Simulation summary

Within DFT (PBEsol), GaAl2 (space group P-3m1) is found to have a cell parameter a of 2.883 Å and a length of lattice vector c of 6.940 Å.

Tungsten substituting for niobium in B-Nb2O5 (space group C2/c) (1/8 substitution) was studied in DFT (PBE), where its cell parameter a equals 12.92 Å, its unit-cell parameter b equals 4.941 Å, its length of lattice vector c equals 5.597 Å, its ⟨dNN⟩ (dopant site, 6-fold coordination) equals 1.972 Å and its lattice volume change on a per-atom basis equals -0.257 %.

Within r2SCAN meta-GGA, Sb substituting for Ti in HfZr2TiO8 (space group I-4) (1 in 4) is found to have a cell parameter a of 5.050 Å, a length of lattice vector c of 10.46 Å, a ⟨dNN⟩ (dopant site, 4-fold coordination) of 2.015 Å and a lattice volume change on a per-atom basis of 1.126 %.

Within DFT (PBEsol), gold substituting for platinum in Cr3Si-type Mo3Pt (12.5% Au doping) is found to have a cell parameter a of 4.962 Å, a ⟨dNN⟩ (dopant site, 12-fold coordination) of 2.789 Å and a lattice volume change on a per-atom basis of 0.273 %.

hexagonal Mg2Ni (space group P6222) was studied in DFT (PBEsol), where its cell parameter a equals 5.144 Å, its length of lattice vector c equals 13.05 Å, its D_calc equals 3.573 g/cm^3, its average nearest-neighbour interatomic distance equals 2.617 Å and its average bond length from Ni to its 10 closest atoms equals 2.629 Å. When Mg2Ni (P6222) is measured, a = 5.207, c = 13.254 Å (Mg2Ni type) and the density is 3.43 g/cm³ (hexagonal, calculated from unit cell).

Chlorine substituting for tellurium (site 3 of 3) in SbTe (space group P-3m1) (1/18 substitution) was studied in PBE+D3(BJ), where its cell parameter a equals 4.289 Å, its length of lattice vector c equals 23.33 Å, its ⟨dNN⟩ (dopant site, 6-fold coordination) equals 3.238 Å and its lattice volume change on a per-atom basis equals -0.247 %.

Tin substituting for bismuth in a sheet of BiSbS3 (1/4 substitution) was studied in r2SCAN meta-GGA, where its cell parameter a equals 3.928 Å, its unit-cell parameter b equals 7.063 Å, its thickness excluding van der Waals radii equals 6.537 Å, its ⟨dNN⟩ (dopant site, 6-fold coordination) equals 2.764 Å and its change in the in-plane area per atom equals -2.050 %.

Within DFT-LDA, indium substituting for calcium in cubic CaF2 (1/8 substitution) is found to have a cell parameter a of 5.358 Å, a ⟨dNN⟩ (dopant site, 8-fold coordination) of 2.361 Å and a lattice volume change on a per-atom basis of 1.492 %.

Within r2SCAN meta-GGA, indium substituting for silicon in trigonal kalsilite (KAlSiO4) (1/6 substitution) is found to have a cell parameter a of 5.244 Å, a length of lattice vector c of 8.851 Å, a ⟨dNN⟩ (dopant site, 4-fold coordination) of 2.007 Å and a lattice volume change on a per-atom basis of 4.540 %.

HgAlInSe4 (space group C2) was studied in DFT (PBEsol), where its cell parameter a equals 8.346 Å, its unit-cell parameter b equals 10.91 Å, its length of lattice vector c equals 5.902 Å, its D_calc equals 5.753 g/cm^3, its average nearest-neighbour interatomic distance equals 2.474 Å and its average bond length from In to its 4 closest atoms equals 2.603 Å.

Si substituting for As in KAs4O6Cl (space group P6/mmm) (1 in 12) was studied in DFT (PBE), where its cell parameter a equals 5.335 Å, its length of lattice vector c equals 9.185 Å, its ⟨dNN⟩ (dopant site, 3-fold coordination) equals 1.674 Å and its lattice volume change on a per-atom basis equals -0.506 %.

Cd substituting for Al in α-LiAlO2 (space group R-3m) (under +1% of biaxial strain in the (0001) plane ({111} on the underlying cubic axes), 25% Cd) was studied in DFT (PBEsol), where its cell parameter a equals 2.831 Å, its length of lattice vector c equals 14.60 Å, its ⟨dNN⟩ (dopant site, 6-fold coordination) equals 2.112 Å and its lattice volume change on a per-atom basis equals 3.171 %.

Within r2SCAN meta-GGA, Zn substituting for In (site 1 of 2) in In2AlP3 (space group P3m1) (1 in 8) is found to have a cell parameter a of 4.029 Å, a length of lattice vector c of 9.958 Å, a ⟨dNN⟩ (dopant site, 4-fold coordination) of 2.369 Å and a lattice volume change on a per-atom basis of -2.287 %.

In3PSb2 (space group Imm2) was studied in DFT (PBEsol), where its cell parameter a equals 4.443 Å, its unit-cell parameter b equals 13.34 Å, its length of lattice vector c equals 6.271 Å, its D_calc equals 5.531 g/cm^3, its average nearest-neighbour interatomic distance equals 2.636 Å and its minimum distance between any two atoms equals 2.545 Å.

Lead substituting for aluminum in GaAlAsSb (space group R3m) (1/7 substitution) was studied in DFT (PBEsol), where its cell parameter a equals 4.220 Å, its length of lattice vector c equals 20.56 Å, its ⟨dNN⟩ (dopant site, 4-fold coordination) equals 2.845 Å and its lattice volume change on a per-atom basis equals 2.790 %.

Mo was studied in DFT (PBEsol), where its cell parameter a equals 3.132 Å, its D_calc equals 10.38 g/cm^3, its average nearest-neighbour interatomic distance equals 2.712 Å and its minimum distance between any two atoms equals 2.712 Å. As measured, it has a = 3.147 Å (body-centred cubic) and a density of 10.2 g/cm³ (bc cubic, 293 K).